Calculations on AlFe₁₄Pb (space group #65) with HSE (remark: doubtful: the cell isn't fully relaxed) yield an enthalpy of formation of 0.0 eV atom⁻¹. With r²SCAN, we obtain for LiNbRhGa (space group F-43m) a C44 of 119.8 GPa, a Hill-averaged Poisson ratio of 0.287, a longitudinal wave velocity of the polycrystalline aggregate of 5.861 km/s, a polycrystalline shear wave velocity of 3.206 km/s and a Θ_D (elastic) of 439.7 K. Calculations on NiCo2Ge2 (space group P4/mbm) (at 10 GPa) with LAK yield a D(E) averaged from about 0.2 eV below to about 0.2 eV above E_F of 0.637 states/eV per atom. With GGA-PBEsol, we obtain for Sr2Ag2SeTeF2 (space group P4mm) a volume per atom of 21 Å³ per atom. Calculations on KSnSb (space group P63mc) with LDA yield an enthalpy of formation of -0.4 eV atom⁻¹. Calculations on AlLi₂ (space group #71) with RPA@r2SCAN yield an enthalpy of formation of -0.1 eV atom⁻¹. With EAM (force field), we obtain for CoNi₉Pd₂ (space group #123) a volume per atom of 12 Å³ per atom. With r²SCAN, we obtain for BaMoS₃ (space group #221) (remark: doubtful) a polycrystalline shear wave velocity of 2.733 km/s and a Θ_D (elastic) of 325.2 K. Calculations on BaCu2O3 (space group Cmmm) with RPA@r2SCAN (remark: doubtful: it includes the strain energy of another functional's geometry) yield an enthalpy of formation of -1.4 eV atom⁻¹. Calculations on As₃Cu₄K (space group #123) with PET-OMat-S (machine-learned potential) yield a lowest Γ-point phonon frequency excluding acoustic modes (imaginary reported as negative) of 52.59 1/cm. Calculations on V2Ir3Zn (space group P4/mmm) with LDA (VWN) yield a D(E) averaged from about 0.2 eV below to about 0.2 eV above E_F of 0.901 states/eV per atom. Calculations on AgCuSe₄Y₂ (space group #6) (-2.4% biaxial strain in the (001) plane) with r²SCAN (remark: doubtful) yield an average electron effective mass of 0.73 m_e. Calculations on C₂N₂Te₃ (space group #62) with DD-RSH-CAM yield a calculated direct gap E_g,dir of 2.957 eV. Calculations on HfSe₁₀Sn₄ (space group #164) (+0.5% biaxial strain in the (0001) plane) with HSE06@PBE yield a calculated band gap of 1.2 eV. Calculations on alpha-cristobalite germania (space group #92) (+2.4% shear strain between [100] and [001]) with r²SCAN yield an average electron effective mass of 0.44 m_e. When unstrained CoGe (P213) is measured, the band gap is 0 eV (metallic, no gap). Calculations on B20 cobalt monogermanide (+1.5% biaxial strain in the (111) plane, other dimensions held) with r²SCAN yield a calculated band gap of 0.0 eV. With PET-OMat-S (machine-learned potential), we obtain for SrMgZnSi2 (space group P42/mmc) (remark: without LO-TO splitting) a highest phonon wavenumber at q = 0 (without LO–TO splitting) of 380 1/cm. Calculations on Na2LiSbS4 (space group I-4) (I-4 order with 33% unlike pairs) with HSE yield a calculated band gap of 0.0 eV. Calculations on TaAlN (space group P4/nmm) with GGA-PBEsol yield a D(E) averaged from about 0.2 eV below to about 0.2 eV above E_F of 0.364 states/eV per atom, a VRH shear modulus G of 68.35 GPa, a VRH-averaged elastic modulus E of 179.0 GPa, a C11 of 445.4 GPa, a C12 of 134.1 GPa and a C13 of 99.53 GPa. With GGA-PBEsol, we obtain for Hf3Pt (space group Pm-3n) a volume per atom of 19 Å³ per atom. With SCAN, we obtain for Pt₃V₂Zn (space group #123) a D(E) averaged from about 0.2 eV below to about 0.2 eV above E_F of 0.532 states/eV per atom. Calculations on Sc₂SiTe₅Y₃ (space group #12) (+0.8% biaxial strain in the (010) plane) with PET-OMat-S (machine-learned potential) yield an energy difference ΔE with respect to the unstrained lattice of 1.346 meV/atom and a mean in-plane stress (negative in compression) of 0.819 GPa. With r²SCAN, we obtain for calcium-ferrite-type CaO₄V₂ a magnetization M of 0.6 μB/atom. With rVV10, we obtain for C₄H₈N₃O₄As (space group #1) (remark: doubtful: two programs disagree under rVV10) a hole effective mass (harmonic mean over directions) of 4.725 m_e.